Computed values

formula, symmetry, case, functional, remark, result, measured
Hf2ZrNi4Ge2Si2, Immm, -, r²SCAN+rVV10, -, average volume per atom 14.2 A^3/atom, -
HfZrNbN3, P3m1, -, r²SCAN, -, density 9.773 g/cm3; mean nearest-neighbour (NN) spacing 2.232 angstrom; a-axis length 3.194 angstrom; unit-cell edge length c 7.781 angstrom; average Zr-site bond length (6 nearest neighbors) 2.279 angstrom, -
Ti3FeO6, Cmc2_1, -, r²SCAN, -, net magnetization 0.20 μB per atom, -
Mo2FeB2 (molybdenum iron boride), P4/mbm, ε_biax = +2.4% in the (110) plane, SevenNet-l3i5 (machine-learned potential), -, strain energy E_s 17.59 meV/atom; ⟨σ_∥⟩ (tension positive) 10.73 GPa, -
C2H2BClF3N, P-1, at 1.5 GPa, HSE06+D3(BJ), -, average volume per atom 11.5 A^3/atom, "C2H2BClF3N (P-1) at ambient pressure: volume = 12.98 Å³/atom (173 K, diffraction)"
Na2Zn3Cd5P2As4, Fmm2, -, HSE, -, computed minimum direct energy gap 0.565 eV, -
Ti2Ru4Ni2Al3Si, I4mm, "-3% biaxial strain in the (001) plane, other dimensions held", GGA-PBEsol, -, mean density of states in a window of roughly ±0.4 eV centred on E_F 0.414 states/eV per atom; strain energy E_s 41.16 meV/atom; ⟨σ_∥⟩ (tension positive) -17.64 GPa, -
Sc4Ir3, R-3m, -, r²SCAN, -, a-axis length 4.518 angstrom; unit-cell edge length c 22.08 angstrom; density 9.655 g/cm3; mean nearest-neighbour (NN) spacing 2.747 angstrom; shortest center-to-vertex distance in the Ir coordination polyhedron 2.738 angstrom; largest Ir–ligand distance in the first coordination shell 2.799 angstrom, -
Ru2NiPtSi2, P4/mmm, -, GGA-PBEsol, -, average volume per atom 12.6 A^3/atom, -
MnCo2Ni5, Cmmm, -, GGA-PBEsol, -, mean density of states in a window of roughly ±0.2 eV centred on E_F 1.189 states/eV per atom; spin polarization near the Fermi level -38.98 %; maximum atom-resolved spin moment 2.859 Bohr magnetons, -
TiSe (titanium monoselenide), P-6m2, same cell size and shape as ZrSe, HSE12s, -, mean density of states in a window of roughly ±0.2 eV centred on E_F 0.137 states/eV per atom, -
K2SnI6, P2_1/c, -, PET-OMat-S (machine-learned potential), without LO-TO splitting, highest phonon wavenumber at q = 0 (without LO–TO splitting) 153 1/cm, -
SnGeS3, -, "2D slab, +1% in-plane biaxial strain", HSE06@PBE, -, conduction band minimum below the vacuum level 3.41 eV, -
cubic perovskite potassium zinc fluoride, -, "(110) in-plane biaxial strain of +2.4%, no out-of-plane cell relaxation", PET-OMat-S (machine-learned potential), -, strain energy E_s 7.688 meV/atom; ⟨σ_∥⟩ (tension positive) 3.435 GPa, -
Zr3Pd4P4, I-42m, -, HSE, -, mean density of states in a window of roughly ±0.4 eV centred on E_F 0.161 states/eV per atom, -
Cd3MgS2Te2, Pmm2, -, GGA-PBEsol, -, formation energy per atom -0.62 eV per atom, -